Computed values

| crystal | symmetry | case | experiment | functional | result |
|---|---|---|---|---|---|
| OsMoTa$_{2}$ | #225 | - | - | DFT-PBE | lowest optical phonon at the zone centre (negative if imaginary) 157.6 cm⁻¹ |
| BeCl2 | P-3m1 | - | - | PBE+D3 | lowest optical phonon at the zone centre (negative if imaginary) 88.32 cm⁻¹; mean electronic relative permittivity 3.503 |
| tiemannite (HgSe) | - | -2.4% biaxial strain in the (111) plane | - | MACE-MPA-0 (machine-learned potential) | lowest optical phonon at the zone centre (negative if imaginary) 110.7 cm⁻¹ |
| Ir$_{2}$RuWO$_{8}$ | #65 | - | - | MACE-MPA-0 (machine-learned potential) | lowest optical phonon at the zone centre (negative if imaginary) 126.6 cm⁻¹ |
| Mo$_{2}$W | #69 | +1.5% biaxial strain in the (001) plane | - | DFT-r2SCAN | lowest optical phonon at the zone centre (negative if imaginary) 132.9 cm⁻¹ |
| LuLaNa$_{2}$S$_{4}$ | #12 | - | - | MACE-MPA-0 (machine-learned potential) | lowest optical phonon at the zone centre (negative if imaginary) 71.71 cm⁻¹ |
| GeSi$_{2}$ | #44 | at 1 GPa | - | DFT-PBEsol | lowest optical phonon at the zone centre (negative if imaginary) 95.68 cm⁻¹ |
| Sb$_{2}$Te$_{3}$ | #166 | - | - | PET-OMat-S+D3(BJ) (machine-learned potential) | lowest optical phonon at the zone centre (negative if imaginary) 49.65 cm⁻¹ |
| V$_{2}$ZrMoSi$_{4}$ | #25 | - | - | PET-OMat-S (machine-learned potential) | lowest optical phonon at the zone centre (negative if imaginary) 69.90 cm⁻¹ |
| wurtzite SiC | - | -2.25% uniaxial strain along [11-20], other dimensions held | unstrained SiC (2H, P63mc): refractive index 2.6686 (at 500 nm); unstrained SiC (P63mc): electronic permittivity 6.51 (in the basal plane, long-wavelength limit of Cauchy fit to measured indices) | DFT-PBEsol | lowest optical phonon at the zone centre (negative if imaginary) 250.5 cm⁻¹; mean electronic relative permittivity 7.119; long-wavelength refractive index (mean over directions) 2.668 |
| S | #154 | - | - | PBE+D3(BJ) | lowest optical phonon at the zone centre (negative if imaginary) 126.6 cm⁻¹ |
| ScTaO4 | Cmmm | - | - | MACE-MPA-0 (machine-learned potential) | lowest optical phonon at the zone centre (negative if imaginary) 15.86 cm⁻¹ |
| Al$_{2}$NiRu | #123 | +3% biaxial strain in the (001) plane | - | DFT-PBEsol | lowest optical phonon at the zone centre (negative if imaginary) 149.1 cm⁻¹ |
| InLiO | P4/mmm | +1.5% biaxial strain in the (001) plane, other dimensions held | - | DFT-PBEsol | lowest optical phonon at the zone centre (negative if imaginary) 73.86 cm⁻¹ |
| WTiO$_{5}$ | #31 | - | - | PET-MAD-S 1.6 (machine-learned potential) | lowest optical phonon at the zone centre (negative if imaginary) 28.24 cm⁻¹ |
| BiAsCr$_{2}$O$_{6}$ | #146 | - | - | PET-OMat-S (machine-learned potential) | lowest optical phonon at the zone centre (negative if imaginary) 80.89 cm⁻¹ |
| Al$_{2}$Ru | #139 | at 15 GPa | - | DFT (LDA) | lowest optical phonon at the zone centre (negative if imaginary) 296.6 cm⁻¹ |
| ZrAl$_{2}$PbO$_{6}$ | #44 | - | - | MACE-MPA-0+D3(BJ) (machine-learned potential) | lowest optical phonon at the zone centre (negative if imaginary) -200.6 cm⁻¹ |
| Ga$_{3}$In$_{2}$As$_{5}$ | #119 | +0.75% uniaxial strain along [110] | - | DFT-PBEsol | lowest optical phonon at the zone centre (negative if imaginary) 45.20 cm⁻¹ |
| MoNb | #74 | - | - | PET-MAD-S 1.6 (machine-learned potential) | lowest optical phonon at the zone centre (negative if imaginary) 159.1 cm⁻¹ |
| Fe2CoPd | P4/mmm | - | - | PET-OMat-S (machine-learned potential) | lowest optical phonon at the zone centre (negative if imaginary) 111.2 cm⁻¹ |
| β-Sn3N4 | P63/m | - | - | PET-MAD-S 1.6 (machine-learned potential) | lowest optical phonon at the zone centre (negative if imaginary) 41.96 cm⁻¹ |
| hexagonal NaSr2AsCl2 | P-6m2, No. 187 | - | - | DFT-PBEsol | lowest optical phonon at the zone centre (negative if imaginary) 43.26 cm⁻¹ |
| Al2AsN | P4/mmm | -1.5% uniaxial strain along [100] | - | DFT-r2SCAN | lowest optical phonon at the zone centre (negative if imaginary) -342.6 cm⁻¹ |
| GeSiC$_{2}$ | #160 | - | - | DFT-PBE | lowest optical phonon at the zone centre (negative if imaginary) 168.8 cm⁻¹ |
| SiGe | #38 | +2.4% biaxial strain in the (100) plane | - | GFN1-xTB (tight binding) | lowest optical phonon at the zone centre (negative if imaginary) 65.43 cm⁻¹ |
| In$_{3}$AsSb$_{2}$ | #119 | +2.25% biaxial strain in the (001) plane | - | DFT-PBEsol | lowest optical phonon at the zone centre (negative if imaginary) 36.47 cm⁻¹ |
| GeSi$_{9}$ | #82 | - | - | PET-OMat-S (machine-learned potential) | lowest optical phonon at the zone centre (negative if imaginary) 153.5 cm⁻¹ |
| Ti$_{2}$GeO$_{6}$ | #5 | - | - | MACE-MPA-0 (machine-learned potential) | lowest optical phonon at the zone centre (negative if imaginary) 74.48 cm⁻¹ |
| GaAl4P5 | Imm2 | - | - | MACE-MPA-0+D3(BJ) (machine-learned potential) | lowest optical phonon at the zone centre (negative if imaginary) 85.60 cm⁻¹ |
| Bi$_{2}$InAg | #71 | - | - | PET-OMAD-S (machine-learned potential) | lowest optical phonon at the zone centre (negative if imaginary) 16.18 cm⁻¹ |
| gamma-InSe | R3m | +2.25% uniaxial strain along [11-20] | - | PBE+D3(BJ) | lowest optical phonon at the zone centre (negative if imaginary) 37.78 cm⁻¹ |